Calculated properties

Compound  Symmetry  Case  Theory  Remark  Result  experimental value
Cl on Ge(111) at +0.5% strain  -  -  VASP (PBE)  counted from the hydrogen-terminated face  surface stress increment -0.691 N/m  -
Sr2PdAu  Fm-3m  (331) surface  DFT (r2SCAN)  -  surface formation energy 0.64 J/m2  -
AsTeI  P2₁/m, monoclinic  -  r2SCAN+D4  -  net magnetic moment μ 0.00 Bohr magnetons per atom  -
10 µm of 3C-GaN, doped to 1e16 cm⁻³  -  -  DFT (PBEsol)  -  energy above the parent binary compounds 6.5 meV/atom  -
LaMgPt  P-62m, hexagonal  (10-10) surface plane  DFT (r2SCAN)  -  work function 2.67 eV  -
SiO₂ in the Theta-1 (TON) structure at 313 K under 8 bar  -  undiluted CF₄ feed  VASP (rev-vdW-DF2)  -  isosteric heat of adsorption 32.5 kJ mol⁻¹  -
K₃Na₃La₄O₉  R3m, rhombohedral  -  DFT (r2SCAN)  -  calculated density 4.47 g/cm3; cohesive energy 5.06 eV atom⁻¹  -
caesium magnesium fluoride (CsMgF₃)  Pm-3m, cubic  -  G0W0 from r2SCAN  -  lowest direct Eg^QP (G0W0 from r2SCAN) 11.41 eV; Eg,dir − Eg (G0W0 on r2SCAN) 0.00 eV  -
strained Si(111) (−1.9%) functionalized with ⅔ monolayer of H and ⅓ monolayer of I  -  -  DFT (PBEsol)  -  grafting reaction energy -0.271 eV per site  -
MoSe₂:Nb (N_Nb = 10^19.3 cm⁻³, T_growth = 800 °C, anion share = 0.3)  -  -  VASP (PBEsol)  -  log₁₀ of the valence-band hole concentration in cm⁻³ 18.85; chemical-potential supersaturation -0.791 eV  -
delafossite copper indium oxide  R-3m, rhombohedral  -  DFT (r2SCAN)  -  volume 13.7 Å3/atom  volume = 13.60 Å³/atom (diffraction)
hexagonal Li2O2  P63/mmc  -  DFT (r2SCAN)  -  net magnetic moment μ 0.00 Bohr magnetons per atom  -
O in Al40Ga5In2B1N48  -  -  HSE (32% exact exchange)  -  excess energy over the unstrained binary constituents 71 meV per cation  -
CaCeBi₂O₆  P-1, triclinic  -  DFT (r2SCAN)  -  calculated density 7.61 g/cm3; cohesive energy 5.12 eV atom⁻¹  -
ThPd3  Pm-3m  -  DFT (r2SCAN)  -  heat of formation -0.91 eV atom⁻¹  ThPd3 (P63/mmc): formation enthalpy = -344.4 kJ/mol (high-temperature direct synthesis calorimetry)
La2Au  Pnma  -  DFT (PBE)  -  calculated density 8.53 g/cm3; energy above the lowest-energy combination of other phases -12 meV/atom; cohesive energy 4.40 eV atom⁻¹; density of states at the Fermi energy 1.03 per eV per atom  -